Calculated properties

Formula & Symmetry & System & observed & Method & Remark & Result \\
\hline
CsKHgF6 & P3m1 & - & - & PET-MAD-S 1.6 (machine-learned potential) & - & formation energy -1.98 eV per atom \\
Ba3As2P4N8O6 & P-1 & - & - & DFT (PBEsol) & - & formation energy -1.43 eV per atom \\
CaNb2O6 & C2/m & - & - & BEEF-vdW & - & computed smallest direct gap 3.784 eV \\
SrO2 & Cmcm & +1.5% uniaxial strain along [001] & unstrained SrO2 (I4/mmm): highest zone-centre phonon 865 cm⁻¹ (powder, Raman) & r2SCAN+D3(BJ) & without LO-TO splitting & highest zone-center phonon 892 cm⁻¹ \\